Simulation summary

Crystal  Symmetry  System  Method  Remark  Result  expt.
CeCuBi  F-43m  -  PET-OMat-S (machine-learned potential)  -  bulk modulus B 63 GPa  -
Sb₂Se₂Te  -  2D sheet  r²SCAN  -  lowest zone-centre optic mode frequency (negative when imaginary) 47.99 cm^-1  -
CGeSi₂  P3m1  pressurized to 4 GPa  GFN1-xTB (tight binding)  -  DOS within ~0.2 eV of EF 0.060 states/eV per atom  -
As₆B₅Sc  Amm2  -  rev-vdW-DF2  -  DOS within ~0.4 eV of EF 0.361 states/eV per atom  -
MoO₆W  P4mm  -1.5% biaxial strain parallel to (001)  HSE06@PBE  -  calculated band gap 1.77 eV  -
CeOTe  P3m1  -1.6% biaxial strain parallel to (112̄0)  PET-OMat-S (machine-learned potential)  -  strain energy 1.771 meV atom⁻¹; average in-plane normal stress (+ tensile, − compressive) -0.707 GPa  -
ZrTaSiGe  Pm  -  SCAN  doubtful: it includes the strain energy of another functional's geometry  enthalpy of formation -0.54 eV per atom  -
La₂Si₃Y₂  P6̄m2  -  LDA (VWN)  -  DOS within ~0.2 eV of EF 1.057 states/eV per atom  -
Hf₂S₆Ti  P3̄m1  -  PBE+D3(BJ)  -  atomic volume 20.4 Å^3/atom  -
pyrite-type PtP2  Pa-3  +3% biaxial strain in the (001) plane  r²SCAN  -  atomic volume 16.4 Å^3/atom  unstrained PtP2 (Pa-3): volume = 15.40 Å³/atom (diffraction)
MoSi₄Ti₂V  Pmm2  -  PBE  -  atomic volume 14.5 Å^3/atom  -
SiSn  R3m  -2.25% uniaxial strain along [11-20]  LAK  -  atomic volume 28.0 Å^3/atom  -
HfSnS4  P2/m  -1.5% biaxial strain in the (100) plane  PBE+D3(BJ)  without LO-TO splitting  highest Γ-point phonon frequency 336 cm^-1  -
HfTiSi2C4  P3m1  -3% biaxial strain in the (0001) plane  PBE  -  strain energy 28.34 meV atom⁻¹; average in-plane normal stress (+ tensile, − compressive) -12.29 GPa  -
Fe₄Ni₂Pt  R3̄m  -  PBE  -  calculated band gap 0.00 eV  -
MgOSSr  R3m  pressurized to 8 GPa  LAK  -  calculated band gap 3.43 eV  -